{"compound": "huntite-type YAB", "lab value": "volume 9.03 Å³/atom (diffraction)", "method": "DFT-r2SCAN", "average volume per atom [Å³/atom]": 9.0}
{"compound": "CsCo2O4", "space_group": "I-4, No. 82", "method": "r²SCAN+U", "average volume per atom [Å³/atom]": 19.3}
{"compound": "CdPtCl6", "space_group": "R-3", "method": "r²SCAN+rVV10", "average volume per atom [Å³/atom]": 22.5}
{"compound": "Y3Co2", "space_group": "Pnnm", "lab value": "volume 22.86 Å³/atom (diffraction)", "method": "DFT-r2SCAN", "average volume per atom [Å³/atom]": 23.2}
{"compound": "CaBe2AsP", "space_group": "P3m1, No. 156", "method": "DFT-r2SCAN", "average volume per atom [Å³/atom]": 16.8}
{"compound": "TlBO3", "space_group": "C2/c, No. 15", "method": "r²SCANh", "average volume per atom [Å³/atom]": 10.8}
{"compound": "lithium hydroxide", "space_group": "R3m, No. 160", "lab value": "LiOH (P4/nmm): volume 9.08 Å³/atom (diffraction)", "method": "r²SCAN+D4", "average volume per atom [Å³/atom]": 7.5}
{"compound": "monoclinic double perovskite La2MgHfO6", "method": "DFT-PBE", "average volume per atom [Å³/atom]": 13.4}
{"compound": "Tl2LuCl5", "space_group": "P2_1/m, No. 11", "method": "r²SCAN+rVV10", "average volume per atom [Å³/atom]": 29.9}
{"compound": "BaRh3P3", "space_group": "Fmmm, No. 69", "method": "r²SCAN+rVV10", "average volume per atom [Å³/atom]": 20.9}
{"compound": "Mg2NbN3", "space_group": "C2/c, No. 15", "method": "DFT-r2SCAN", "average volume per atom [Å³/atom]": 12.3}
{"compound": "Cs2ReCl2F4", "space_group": "C2/m, No. 12", "method": "r²SCAN+rVV10", "average volume per atom [Å³/atom]": 22.4}
{"compound": "C2HO2NS2", "space_group": "P21/c", "method": "r²SCAN+D4", "average volume per atom [Å³/atom]": 14.1}
{"compound": "KBaPt2P2", "space_group": "P2_1, No. 4", "method": "DFT-PBE", "average volume per atom [Å³/atom]": 23.5}
{"compound": "YbOsSi2", "space_group": "Cmcm", "method": "DFT-r2SCAN", "average volume per atom [Å³/atom]": 17.8}
{"compound": "Gd2Th5O13", "space_group": "P1, No. 1", "method": "DFT-r2SCAN", "average volume per atom [Å³/atom]": 15.2}
{"compound": "Cu3HgF8", "space_group": "C2/m, No. 12", "method": "DFT-r2SCAN", "average volume per atom [Å³/atom]": 12.6}
{"compound": "NiAs-type IrTe", "lab value": "volume 18.09 Å³/atom (diffraction)", "method": "r²SCAN+rVV10", "average volume per atom [Å³/atom]": 20.1}
{"compound": "ThUHg6", "space_group": "P-3m1, No. 164", "method": "DFT-PBE", "average volume per atom [Å³/atom]": 25.1}
{"compound": "Na2ZnF4", "space_group": "Fd-3m, No. 227", "method": "DFT-r2SCAN", "average volume per atom [Å³/atom]": 13.0}
{"compound": "KHgTaTe4", "space_group": "I222, No. 23", "method": "DFT-r2SCAN", "average volume per atom [Å³/atom]": 39.5}
{"compound": "Ac2BiAs", "space_group": "R-3m", "method": "r²SCAN+rVV10", "average volume per atom [Å³/atom]": 36.5}
{"compound": "Zn2Mo3O8", "space_group": "P3m1", "lab value": "Zn2Mo3O8 (P63mc): volume 10.94 Å³/atom (diffraction)", "method": "DFT-r2SCAN", "average volume per atom [Å³/atom]": 11.1}
{"compound": "Sm4MnNi3Si4", "space_group": "Pm, No. 6", "method": "DFT (LDA)", "average volume per atom [Å³/atom]": 16.4}
{"compound": "SrMgHf2O6", "space_group": "Cmcm, No. 63", "method": "r²SCAN+U", "average volume per atom [Å³/atom]": 12.5}
{"compound": "GdYNi4", "space_group": "F-43m", "method": "DFT-r2SCAN", "average volume per atom [Å³/atom]": 15.1}
{"compound": "chalcopyrite cadmium silicon arsenide", "method": "DFT-PBE", "average volume per atom [Å³/atom]": 24.7}
{"compound": "ScCo4Pd", "space_group": "F-43m, No. 216", "method": "DFT-r2SCAN", "average volume per atom [Å³/atom]": 13.0}
{"compound": "L12 Mg3In", "space_group": "Pm-3m", "method": "DFT-r2SCAN", "average volume per atom [Å³/atom]": 22.2}
{"compound": "TiNi2Cu", "space_group": "P4/mmm", "method": "DFT-r2SCAN", "average volume per atom [Å³/atom]": 11.9}
{"compound": "LaCu4Zn", "space_group": "Cmmm, No. 65", "method": "DFT-r2SCAN", "average volume per atom [Å³/atom]": 16.0}
{"compound": "ScSeBr", "space_group": "Pmmn", "method": "DFT-PBE", "average volume per atom [Å³/atom]": 31.6}